Crystal; Symmetry; Case; Method; Calculated energy gap [eV]; experiment
Sc2CoRh3Sn2; Fmmm; -; r²SCAN+rVV10; 0.0; -
Ruddlesden-Popper Ca3Ti2O7; -; (001) biaxial strain, ε_∥ = +1.5%, ε_⊥ = 0; DFT (r2SCAN); 2.8; unstrained Ca3Ti2O7 (Cmc21): band gap = 3.94 eV (single crystal, 300 K, optical absorption)
germanium carbide; P3m1; under 5 GPa pressure; WC; 1.8; -
ordered Zn0.5Cd0.5CsF3; P4/mmm; under 3 GPa pressure; B1WC; 5.1; -